Calculated properties

When YHf2 (space group R-3m) is calculated with PBEsol (remark: without LO-TO splitting), the ω_max(Γ) is 139 cm-1.
When MoNb4N5 (space group P-6m2) is calculated with mBEEF, the E_form is -1.02 eV/atom.
When tetragonal Pd4 W1 (space group I4/m, #87) is calculated with LDA, the N(E) within ~0.2 eV of E_F is 0.734 states/eV per atom.
We ran LDA on hexagonal B1 Mo2 P1 (space group P63/mmc, #194) and found that its N(E) within ~0.2 eV of E_F is 0.597 states/eV per atom.
We ran evGW0@r2SCAN on SiC (space group Imm2) and found that its calculated E_gap is 1.37 eV. When SiC (6H, P63mc) is measured, the band gap is 3.0 eV (indirect).
When orthorhombic K2 Mg3 P4 Pb1 (space group C222, #21) is calculated with PBEsol, the frequency of the lowest Γ-point optical mode (negative values denote imaginary frequencies) is 50.28 cm-1.
When monoclinic Cl2 F1 La1 (space group C2/c, #15) is calculated with SevenNet-0 (machine-learned potential), the average volume per atom is 24.3 Å³/atom.
We ran MACE-MPA-0 (machine-learned potential) on SrCu2SiS4 (space group I-42m) (remark: doubtful: it relaxed to a cell whose proportions differ from the given one's by over 8%) and found that its average volume per atom is 20.6 Å³/atom.
When cubic Ag1 Pd1 Pt1 Sb1 (space group F-43m, #216) is calculated with AM05, the N(E) within ~0.2 eV of E_F is 0.398 states/eV per atom and the ⟨v_F⟩ is 7.293 10⁵ m/s.
When rhombohedral Al1 Cu1 Y1 Zn1 (space group R3m, #160) is calculated with r2SCAN, the basal-plane resistivity due to electron-phonon scattering at 300 K is 19.07 uOhm cm, the phonon-limited resistivity along the c axis at 300 K is 40.78 uOhm cm, the e-ph coupling constant is 0.483 and the electronic MFP λ_e (T = 300 K) is 6.950 nm.
We ran r2SCAN on orthorhombic As4 Ca2 Cs1 Rb3 Sr2 (space group Fmm2, #42) (at 0.5 gigapascals) and found that its lattice parameter along the a axis is 10.54 Å, its b-axis length is 10.54 Å, its cell length c is 16.00 Å, its mass per unit volume is 3.530 g cm⁻³, its mean distance to the closest neighbouring atom is 3.178 Å and its shortest Rb–neighbor distance in the first coordination shell is 3.465 Å.
We ran r2SCAN on β-cristobalite silica (space group I-42d, #122) ((110)-plane biaxial strain: +1.5%) (remark: without LO-TO splitting) and found that its ω_max(Γ) is 1137 cm-1. When unstrained SiO2 (rutile (stishovite), P42/mnm) is measured, the highest zone-centre phonon is 967 cm⁻¹ (Raman scattering).
We ran r2SCAN+rVV10 on monoclinic Ca1 Cl6 Pb2 (space group C2/m, #12) and found that its harmonic average of the effective mass of holes over crystal directions is 2.149 m_e and its maximum zone-centre phonon frequency ω_max of the modelled cell is 252.8 cm-1.
We ran PET-MAD-S 1.6 (machine-learned potential) on IrCu8 (space group I4/mmm) and found that its E_form is 0.04 eV/atom.
When FeSi-type ruthenium monosilicide (space group P213, #198) ((111)-plane biaxial strain: -1%) is calculated with GAM, the average volume per atom is 12.3 Å³/atom.
We ran HSE12s on monoclinic Si1 Ta5 (space group P2/m, #10) (remark: doubtful) and found that its N(E) within ~0.4 eV of E_F is 0.566 states/eV per atom.